DFT results

cubic perovskite YAlO3 (space group Pm-3m) / GGA-PBE / electron effective mass: 0.47 m_e
MgZn2O3 (space group P3m1) / PBE0 / calculated smallest direct gap: 3.535 eV [experimental value: MgZn2O3 (alloy, P63mc): band gap 3.99 eV (film, optical transmission)]
ordered HfS1.75Se0.25 (space group R3m) / MACE-MPA-0 (machine-learned potential) / elastic constant C44: 25.05 GPa
B3 AgBr / GLLB-SC / calculated smallest direct gap: 2.647 eV [experimental value: AgBr (phase not stated): smallest direct gap 4.44 eV (4.2 K, exciton peak plus binding energy, optical absorption)]
Mg4SnS3Te2 (space group I4mm) / LDA / volume: 21.7 Å³/atom
wurtzite MgO (space group P63mc) / GGA-PBE / lowest optical phonon at the zone centre (negative if imaginary): 186.8 cm⁻¹ / mean electronic relative permittivity: 2.982 / long-wavelength refractive index (mean over directions): 1.727 / birefringence (extraordinary less ordinary index): 0.029 [experimental value: MgO (Fm-3m): electronic permittivity 2.95 (table mostly at 300 K), refractive index 1.74 (mean index)]
HfSnSe4 (space group P-3m1) / rev-vdW-DF2 / shear modulus (Hill average): 20.16 GPa / Young's modulus (Hill average): 50.34 GPa / elastic constant C11: 109.8 GPa / elastic constant C12: 25.72 GPa / elastic constant C13: 11.68 GPa
InGa2Al2Sb5 (space group R3m) / PET-MAD-S 1.6 (machine-learned potential) / lowest optical phonon at the zone centre (negative if imaginary): 29.38 cm⁻¹